| crystal | symmetry | system | theory | volume [Å³ per atom] | experimental value |
|---|---|---|---|---|---|
| orthorhombic MoAl | Pmma | - | OFR2 | 15.0 | - |
| trigonal Ga2AlPAs2 | P3m1 | pressurized to 3 GPa | GFN1-xTB (tight binding) | 21.8 | - |
| trigonal Zr2Hf2PtSe10 | P3m1 | uniaxial strain ε = +0.75% along [11-20] | rev-vdW-DF2 | 24.4 | - |
| Ta2PdS6 | C2/m | -1.5% biaxial strain in the (001) plane | r²SCAN+D3(BJ) | 18.9 | unstrained Ta2PdS6 (C2/m): volume = 19.25 Å³/atom (diffraction) |